Computed values

With BEEF-vdW, we obtain for the hexagonal La3PdSn3Ge2 (10-10) surface (space group No. 189) (13.2 Å film) a workfunction of 2.89 eV.

Calculations on S substituting for O (site 2 of 2) in a sheet of CoSb2O3Br2 (1 in 12) with N12-SX (remark: not the ground state; doubtful) yield a valence band maximum below the vacuum level of 6.81 eV.

With PBEsol, we obtain for a two-dimensional (2D) nanosheet of InSbGeTe4 (remark: doubtful) an electron affinity of 4.41 eV.

Calculations on substitutional oxygen on the nitrogen site (O_{N}) (next to 3 Nb and 3 V) in hexagonal Nb3V2N5 (space group No. 187) (1 in 20) with r2SCAN yield a unit cell dimension a of 2.878 angstrom, a cell parameter along the c axis of 13.93 angstrom, an average nearest-neighbor distance at the 6-coordinate dopant site of 2.185 angstrom and a ΔV_atom/V_atom of 0.129 %.

With PBEsol, we obtain for tetragonal SmScGe (space group No. 139) a net magnetic moment μ of 2.02 Bohr magnetons per atom. In the lab, it shows a saturation moment per atom of 0.06667 μB (approximate).

With r²SCAN+rVV10, we obtain for substitutional palladium on the copper site (Pd_{Cu}) (site 1 of 4) in rhombohedral NiCu4Al2 (space group No. 160) (6.25% Pd) a density of electronic states g(E) within roughly 0.4 eV on either side of the Fermi level of 0.405 states/eV per atom.

Calculations on substitutional lead on the tin site (Pb_{Sn}) in rhombohedral Sr2Rh3Sn (space group No. 166) (1 in 4) with r2SCAN yield a unit cell dimension a of 5.797 angstrom, a cell parameter along the c axis of 12.82 angstrom, an average nearest-neighbor distance at the 6-coordinate dopant site of 2.752 angstrom and a ΔV_atom/V_atom of 0.691 %.

With PET-MAD-S 1.6 (machine-learned potential), we obtain for MoPd5 (space group Cmmm) a ΔEf of -0.08 eV atom⁻¹.

With PBEsol, we obtain for a neutral Sb vacancy (5-fold site) in Ba2Pd4AuSb3 (space group P-4m2) (30-atom cell) a density of electronic states g(E) within roughly 0.4 eV on either side of the Fermi level of 0.464 states/eV per atom.

Calculations on the (010) surface of Ba2CaIn2Sb4 (space group C2/m) (5.1 Å film) with HSE06 (remark: doubtful: it includes the strain energy of another functional's geometry) yield a surface energy per unit area of 0.53 J m⁻².

Calculations on a neutral iodine self-interstitial (I_{i}) in rhombohedral Sr2TlInI6 (space group No. 146) (30-atom cell, from the pure elements) with r2SCAN yield an E_f of -0.04 eV.

With PET-OMat-S (machine-learned potential), we obtain for orthorhombic Cr3Au5 (space group No. 65) (remark: not the ground state) a VRH shear modulus G of 36.51 GPa, a VRH Young's modulus of 99.28 GPa, a highest phonon frequency at q = 0 for the cell used in the calculation of 215.0 cm⁻¹, a Hill-averaged Poisson ratio of 0.360, a vL (polycrystal) of 3.475 km/s and a speed of sound (shear waves, polycrystal) of 1.627 km/s.

Calculations on a neutral carbon-site vacancy (V_{C}) in monoclinic Si3CGe2 (space group No. 8) (36-atom cell, from the pure elements) with HSE06 (remark: doubtful: it includes the strain energy of another functional's geometry) yield an E_f of 1.25 eV.

Calculations on the tetragonal BaRhIrSn2 (100) surface (space group No. 119) (8.9 Å film) with HSE06 yield a density of electronic states g(E) within roughly 0.2 eV on either side of the Fermi level of 0.365 states/eV per atom.

Calculations on a neutral Bi-on-Zr antisite in ZrPd6Bi (space group P4/mmm) (32-atom cell) with HISS yield a density of electronic states g(E) within roughly 0.4 eV on either side of the Fermi level of 0.340 states/eV per atom.

Calculations on neutral tellurium on the germanium site (Te_{Ge}) in trigonal Y3GeTe2 (space group No. 164) (24-atom cell, from the pure elements) with WC (remark: doubtful: it includes the strain energy of another functional's geometry) yield an E_f of -0.91 eV.

Calculations on Mn2Zr2CGe2 (space group I4/mmm) with HSE06 yield a density of electronic states g(E) within roughly 0.2 eV on either side of the Fermi level of 0.303 states/eV per atom, a spin polarization near the Fermi level of -35.72 % and a maximum site-projected spin moment of 3.454 μ_B.

With PBEsol, we obtain for tetragonal SrSc2In3 (space group No. 123) (remark: without LO-TO splitting) a maximum zone-center phonon frequency (no LO-TO splitting) of 190 cm⁻¹.

Calculations on orthorhombic In2GaAlAs4 (space group No. 38) with SevenNet-l3i5 (machine-learned potential) yield an average volume per atom of 26.6 Å^3/atom.

With LDA, we obtain for rhombohedral Y2Rh3Si (space group No. 166) a density of electronic states g(E) within roughly 0.4 eV on either side of the Fermi level of 0.508 states/eV per atom.

With r2SCAN, we obtain for rhombohedral YZrN2 (space group No. 166) a ΔEf of -1.99 eV atom⁻¹.

Calculations on a neutral sulfur self-interstitial (S_{i}) in monoclinic CdZn5S5Se (space group No. 8) (36-atom cell) with r²SCAN+D4 yield a calculated maximum bandgap in the neighbourhood of the Fermi energy of 1.958 eV and a calculated E_LUMO − E_HOMO of 1.958 eV.

With HSE06, we obtain for neutral rhodium on the gallium site (Rh_{Ga}) (site 1 of 3) in tetragonal HfRh4Ga3 (space group No. 123) (32-atom cell, from the pure elements) (remark: doubtful: it includes the strain energy of another functional's geometry) an E_f of 2.27 eV.

Calculations on the tetragonal ScCuOS (100) surface (space group No. 129) (7.2 Å film) with LDA (remark: doubtful: it includes the strain energy of another functional's geometry) yield a surface energy per unit area of 0.90 J m⁻².